[GAM] K2AgSb (Cmcm): V/N = 37.3 Å^3/atom [experiment: K2AgSb (C2221): volume 33.97 Å³/atom (diffraction)]
[WC] Mo5Sc (C2/m, #12): V/N = 16.0 Å^3/atom
[AM05] Ca2CuNi2 (Immm): V/N = 17.9 Å^3/atom
[PET-OMat-S (machine-learned potential)] Zn3CdMg2Te6 (P3m1, #156), +2.4% biaxial strain in the (0001) plane: V/N = 33.3 Å^3/atom
[DFT-LDA] Ni3W (Pm-3n, #223): V/N = 11.4 Å^3/atom
[r²SCAN] V3Cu2 (I4/mmm), at 3 GPa: V/N = 12.4 Å^3/atom
[DFT-LDA] LaYPdZn (F-43m): V/N = 22.2 Å^3/atom
[mBEEF] InRh3 (P63/mmc, #194): V/N = 14.9 Å^3/atom
[GGA-PBEsol] SnScAgO4 (I-4, #82): V/N = 17.5 Å^3/atom
[HISS] Ni3InSn2 (Cmmm): V/N = 16.7 Å^3/atom
[mBEEF] Ga2Au2Ba (I4/mmm, #139), +0.75% uniaxial strain along [001]: V/N = 23.0 Å^3/atom
[PET-MAD-S 1.6 (machine-learned potential)] GaB2NAs2 (P3m1, #156): V/N = 13.0 Å^3/atom